Mn3GaN in Pm-3m (under biaxial strain of +1.5% in the (001) plane) was studied in DFT-PBE, where its average volume per atom equals 11.0 Å^3/atom. In the lab, unstrained Mn3GaN (Pm-3m) shows a volume of 11.85 Å³/atom (diffraction).